{"formula": "zirconium diiodide (ZrI₂)", "sg": "No. 194", "xc": "HSE06+D3", "enthalpy of formation [eV/atom]": -1.06, "expt.": "ZrI2 (phase not stated): formation enthalpy = -259 kJ/mol (298 K)"}
{"formula": "cadmium cyanamide (CdCN₂)", "sg": "No. 166", "xc": "r²SCAN+rVV10", "mean atomic volume [Å3/atom]": 13.0, "expt.": "volume = 13.10 Å³/atom (diffraction)"}
{"formula": "Ti4CuGe", "sg": "I422", "xc": "r2SCAN", "largest atom-resolved magnetic moment [μB]": 0.54, "volume magnetization μ0M [T]": 0.00, "unsigned degree of spin polarisation at EF [%]": 0.0, "energetic preference for ferromagnetism over the lowest-lying alternative ordering [meV per magnetic atom]": -14.3}
{"formula": "Ba₃Ge₄Te", "sg": "No. 140", "xc": "HSE06", "calculated Eg (direct) [eV]": 0.99}
{"formula": "LiBe₃AlS₅", "sg": "No. 1", "xc": "r2SCAN", "net magnetic moment μ [μB per atom]": 0.00}
{"formula": "CdZnSi₂As₄", "sg": "No. 82", "xc": "a fit to the RPA's screening (on r²SCAN's bands)", "reciprocal screening length [Å⁻¹]": 1.21}
{"formula": "AgPb", "sg": "No. 187", "xc": "r2SCAN", "mean atomic volume [Å3/atom]": 24.4}
{"formula": "RbSb(CO₃)F₂", "sg": "No. 1", "xc": "r2SCAN", "calculated density [g/cc]": 3.44, "cohesive energy Ec [eV/atom]": 4.64}